Computed values

Formula, Symmetry, Case, experiment, Functional, Remark, Result
ZnPbSSe, "P3m1, No. 156", uniaxial [1-100] strain of -0.75%, -, PBE+D3(BJ), doubtful: the gap is so narrow that the bands may be inverted, electron band mass 0.11 m₀
Co2Ru, "Amm2, No. 38", -, -, GGA-PBE, -, net spin moment 0.65 μ_B/atom
In2Pt, "I4/mcm, No. 140", -, -, r²SCAN, -, calculated electronic band gap 0.00 eV
SnPt2S6, P-31m, -, -, rev-vdW-DF2, -, elastic stiffness constant C13 17.42 GPa; elastic stiffness constant C33 24.92 GPa; elastic stiffness constant C44 7.78 GPa; νH 0.259
CuNi2Co, "C2/m, No. 12", "(001) biaxial strain, ε = +1%", -, LDA, -, net spin moment 0.67 μ_B/atom
Pb3SnO, Pm-3m, -, -, GGA-PBEsol, -, ΔHf -0.33 eV atom⁻¹
double perovskite TaScBa2O6, -, -, -, GGA-PBEsol, -, ΔHf -3.30 eV atom⁻¹
ordered Sn0.7Si0.3, "Imm2, No. 44", "(001) biaxial strain, ε = +2%", -, GGA-PBEsol, -, volume per atom 24.3 A^3/atom
LiKTe, "P4/nmm, No. 129", -, -, LDA, -, electron band mass 0.23 m₀
TiO2(B), C2/m, at 2 GPa, "TiO2 (C2/m): highest zone-centre phonon 857 cm⁻¹ (nanostructure, Raman spectroscopy)", PET-OMat-S (machine-learned potential), without LO-TO splitting, top zone-centre optical mode 833 cm-1
alpha-quartz silica, "P3121, No. 152", -, "SiO2 (amorphous): electron mass 0.5 m_e (film, tunnelling effective mass, thermally grown thin oxide, Fowler-Nordheim tunnelling)", vdW-DF-cx, -, electron band mass 0.50 m₀
Ga4TeSeS2, "P3m1, No. 156", -, -, rVV10, -, shear modulus (VRH average) 17.65 GPa; polycrystalline Young's modulus (Hill) 44.62 GPa; elastic stiffness constant C11 85.43 GPa; elastic stiffness constant C12 23.82 GPa; elastic stiffness constant C13 13.37 GPa
strontium zirconate, "P4mm, No. 99", -, "SrZrO3 (Pnma): formation enthalpy -1778.2 kJ/mol, or -3.686 eV/atom (298 K)", GGA-PBE, -, ΔHf -3.26 eV atom⁻¹
MgBaNa2P2O8, "P-3, No. 147", -, -, revPBE, -, calculated electronic band gap 5.27 eV
cuprite cuprous oxide, -, shear strain of +6.75% between the [001] and [110] directions, -, PET-OMat-S (machine-learned potential), -, elastic strain energy -1.186 meV per atom; shearing stress (τ) 0.002 GPa
ordered MoSe0.25Te1.75, "P3m1, No. 156", "(0001) biaxial strain, ε = +1%", -, rev-vdW-DF2, -, out-of-plane strain normal to (0001) -0.519 %